Ag2NiAl4 intermetallic in R-3m
functional: LAK
D(E) averaged from about 0.2 eV below to about 0.2 eV above EF: 0.274 states/eV per atom

NbCo2Al in Fm-3m, on the lattice of NbIr2Al
functional: HSE06
D(E) averaged from about 0.2 eV below to about 0.2 eV above EF: 0.337 states/eV per atom
spin polarization near EF: -38.62 %
largest single-site spin moment (m_max): 1.703 μB
expt.: unstrained NbCo2Al (Fm-3m): ordered moment 0.67 μB (for Co)

TiMo3 intermetallic in R-3m, biaxial ε∥ = +1.5%, (11-20) plane
functional: PBEsol
D(E) averaged from about 0.2 eV below to about 0.2 eV above EF: 0.807 states/eV per atom
average Fermi velocity: 5.283 10⁵ m/s
strain energy: 6.859 meV/atom
mean in-plane stress σ∥ (positive = tensile): 4.891 GPa

VFeCoGa intermetallic in F-43m
functional: PBEsol+SOC
D(E) averaged from about 0.2 eV below to about 0.2 eV above EF: 0.822 states/eV per atom
largest single-site spin moment (m_max): 0.547 μB
largest magnitude of the atomic orbital moment μL: 0.006 μB

niobium antimonide (NbSb) in P213
functional: HSE06
D(E) averaged from about 0.2 eV below to about 0.2 eV above EF: 0.585 states/eV per atom
Hill shear modulus: 83.06 GPa
E_Hill: 211.0 GPa
C11: 268.4 GPa
C12: 95.35 GPa
C44: 80.84 GPa

Rh5Sn3 intermetallic in Cmmm, biaxial ε∥ = -1.2%, (001) plane
functional: WC
D(E) averaged from about 0.2 eV below to about 0.2 eV above EF: 0.583 states/eV per atom

manganese iron boride (MnFe2B4) in Immm
functional: SCAN+rVV10
D(E) averaged from about 0.2 eV below to about 0.2 eV above EF: 0.537 states/eV per atom
spin polarization near EF: -49.17 %
largest single-site spin moment (m_max): 2.131 μB

palladium indium tin antimonide (Pd6In2SnSb) in P-6m2
functional: HSE06
D(E) averaged from about 0.2 eV below to about 0.2 eV above EF: 0.363 states/eV per atom